Computed values

[r²SCAN+rVV10 shifted to the HSE06 gap] HgFeCl14 (space group C2): n (E ∥ b, λ = 589 nm) = 2.19, 589 nm index of refraction with vibration direction approximately normal to (100) = 2.20, refractive index (589 nm, 4° from c) = 2.73
[r²SCAN shifted to the HSE06 gap] orthorhombic KInTe2O6 (space group Pnma): index of refraction for a-polarized light (589 nm) = 1.93, n (E ∥ b, λ = 589 nm) = 2.04, refractive index nc at 589 nm = 1.97
[r²SCAN+rVV10 shifted to the HSE06 gap] CsLiCeS3 (space group P21/m): index of refraction at 589 nm along a principal axis tilted 27° from a = 2.19, n (E ∥ b, λ = 589 nm) = 2.55, refractive index (589 nm, 46° from c) = 2.57
[r²SCAN+rVV10 shifted to the HSE06 gap] CdC12N2H10Br2 (space group P-1): index of refraction at 589 nm along a principal axis tilted 29° from a = 1.70, refractive index (589 nm, 44° from c) = 2.00, refractive index at 589 nm for light polarized at 31° to b = 2.44
[r²SCAN+rVV10 shifted to the HSE06 gap] La3BiO4Br4 (space group Pmm2): index of refraction for a-polarized light (589 nm) = 2.23, n (E ∥ b, λ = 589 nm) = 2.23, refractive index nc at 589 nm = 2.16
[r²SCAN+rVV10 shifted to the HSE06 gap] triclinic C7H9BrClNO4 (space group P-1): index of refraction at 589 nm along a principal axis tilted 46° from a = 1.57, refractive index at 589 nm for light polarized at 23° to b = 1.78, refractive index (589 nm, 22° from c) = 1.87
[r²SCAN+rVV10 shifted to the HSE06 gap] monoclinic C12H8CuN2O4 (space group C2/c): index of refraction at 589 nm along a principal axis tilted 28° from a = 1.50, n (E ∥ b, λ = 589 nm) = 1.91, refractive index (589 nm, 30° from c) = 1.96
[r²SCAN+rVV10 shifted to the HSE06 gap] C12H20CoN6O8S2 (space group C2/m): n (E ∥ b, λ = 589 nm) = 1.52, refractive index at 589 nm for light polarized nearly perpendicular to the ab plane = 1.71, index of refraction at 589 nm along a principal axis tilted 10° from a = 2.17
[r²SCAN+U shifted to the HSE06 gap] monoclinic CrSe3O8H (space group P21/c): n (E ∥ b, λ = 589 nm) = 1.86, refractive index (589 nm, 5° from c) = 1.88, 589 nm index of refraction with vibration direction approximately normal to (100) = 1.95
[r²SCAN shifted to the HSE06 gap] tetragonal Mo4BiAgO14 (space group I4): index of refraction at 589 nm for light polarized perpendicular to the c-axis = 2.09, refractive index nc at 589 nm = 2.12
[r²SCAN+rVV10 shifted to the HSE06 gap] orthorhombic K4As3 (space group Cmcm): index of refraction for a-polarized light (589 nm) = 1.45, n (E ∥ b, λ = 589 nm) = 2.65, refractive index nc at 589 nm = 1.26
[r²SCAN+rVV10 shifted to the HSE06 gap] orthorhombic CdCaRb2Sb2 (space group Ibam): index of refraction for a-polarized light (589 nm) = 3.57, n (E ∥ b, λ = 589 nm) = 3.28, refractive index nc at 589 nm = 3.67
[r²SCAN shifted to the HSE06 gap + SOC] rhombohedral In2BiCsBr6 (space group R3): index of refraction at 589 nm for light polarized perpendicular to the c-axis = 2.39, refractive index nc at 589 nm = 2.70
[r²SCAN shifted to the HSE06 gap] monoclinic NpCd2CuO6 (space group C2/m): 589 nm index of refraction with vibration direction approximately normal to (100) = 2.23, n (E ∥ b, λ = 589 nm) = 2.40, refractive index (589 nm, 8° from c) = 2.43
[r²SCAN+rVV10 shifted to the HSE06 gap] orthorhombic AuO2F (space group C2221): index of refraction for a-polarized light (589 nm) = 3.83, n (E ∥ b, λ = 589 nm) = 2.93, refractive index nc at 589 nm = 3.26
[r²SCAN+U+rVV10 shifted to the HSE06 gap] hexagonal VFrCl3 (space group P63/mmc): index of refraction at 589 nm for light polarized perpendicular to the c-axis = 1.78, refractive index nc at 589 nm = 1.84
[r²SCAN shifted to the HSE06 gap] orthorhombic potassium tetrafluorocuprate(II) (space group Cmce): index of refraction for a-polarized light (589 nm) = 1.44, n (E ∥ b, λ = 589 nm) = 1.55, refractive index nc at 589 nm = 1.55
[r²SCAN+U shifted to the HSE06 gap] monoclinic Li2MoP2O8 (space group Cc): index of refraction at 589 nm along a principal axis tilted 47° from a = 1.72, n (E ∥ b, λ = 589 nm) = 1.84, refractive index (589 nm, 39° from c) = 1.84
[r²SCAN shifted to the HSE06 gap] monoclinic TiK2O2Se (space group C2/c): index of refraction at 589 nm along a principal axis tilted 12° from a = 1.92, refractive index (589 nm, 12° from c) = 2.04, n (E ∥ b, λ = 589 nm) = 2.21
[r²SCAN shifted to the HSE06 gap] monoclinic Ag3As2O8 (space group P21/c): refractive index (589 nm, 22° from c) = 4.07, index of refraction at 589 nm along a principal axis tilted 45° from a = 3.54, n (E ∥ b, λ = 589 nm) = 3.48
[r²SCAN shifted to the HSE06 gap] 10H-carborundum (space group P3m1): index of refraction at 589 nm for light polarized perpendicular to the c-axis = 2.55, refractive index nc at 589 nm = 2.60; vs measured: SiC (6H, P63mc): refractive index = 2.68 (at 620 nm, along c, 293 K); SiC (P63mc): refractive index = 2.5513 (in the basal plane, Cauchy fit to minimum-deviation data)
[r²SCAN shifted to the HSE06 gap] zircon (ZrSiO4): index of refraction at 589 nm for light polarized perpendicular to the c-axis = 1.89, refractive index nc at 589 nm = 1.95; vs measured: refractive index = 1.923 (zircon, at 589 nm, in the basal plane, approximate), refractive index = 1.96 (zircon, single crystal, at 589 nm, along c, natural, 1.3 wt% HfO2)
[r²SCAN shifted to the HSE06 gap] Rb3K2UO6 (space group C2/m): n (E ∥ b, λ = 589 nm) = 1.82, index of refraction for a-polarized light (589 nm) = 1.84, refractive index at 589 nm normal to the ab plane = 2.35
[r²SCAN shifted to the HSE06 gap] monoclinic RuHgAg2F8 (space group P2/m): index of refraction at 589 nm along a principal axis tilted 39° from a = 1.78, n (E ∥ b, λ = 589 nm) = 1.85, refractive index (589 nm, 42° from c) = 2.04
[r²SCAN+U+rVV10 shifted to the HSE06 gap] orthorhombic MoSe2Cl12 (space group Fdd2): index of refraction for a-polarized light (589 nm) = 2.44, n (E ∥ b, λ = 589 nm) = 2.40, refractive index nc at 589 nm = 2.52
[r²SCAN+rVV10 shifted to the HSE06 gap] monoclinic C12H8FeN10 (space group C2/m): refractive index at 589 nm normal to the ab plane = 1.82, n (E ∥ b, λ = 589 nm) = 1.92, index of refraction for a-polarized light (589 nm) = 2.05
[r²SCAN shifted to the HSE06 gap] tetragonal HgCu2Ra2Tl2O8 (space group I4mm): index of refraction at 589 nm for light polarized perpendicular to the c-axis = 2.70, refractive index nc at 589 nm = 2.20
[r²SCAN shifted to the HSE06 gap] AgGaCr2O8·2H2O (space group P-1): refractive index (589 nm, 35° from c) = 2.18, index of refraction at 589 nm along a principal axis tilted 34° from a = 2.24, refractive index at 589 nm for light polarized at 49° to b = 2.35
[r²SCAN shifted to the HSE06 gap] tetragonal Ag2Sr2TeSF2 (space group P4mm): index of refraction at 589 nm for light polarized perpendicular to the c-axis = 2.56, refractive index nc at 589 nm = 2.50
[r²SCAN+rVV10 shifted to the HSE06 gap] monoclinic HgSbI (space group C2/m): index of refraction for a-polarized light (589 nm) = 3.04, n (E ∥ b, λ = 589 nm) = 3.77, refractive index at 589 nm normal to the ab plane = 4.10
[r²SCAN+rVV10 shifted to the HSE06 gap] rhombohedral HgTl3Rb3Cl8 (space group R-3m): index of refraction at 589 nm for light polarized perpendicular to the c-axis = 1.80, refractive index nc at 589 nm = 1.83
[r²SCAN+U shifted to the HSE06 gap] Ti6VO12 (space group P-1): refractive index at 589 nm for light polarized at 50° to b = 2.06, index of refraction at 589 nm along a principal axis tilted 15° from a = 2.17, refractive index (589 nm, 42° from c) = 2.50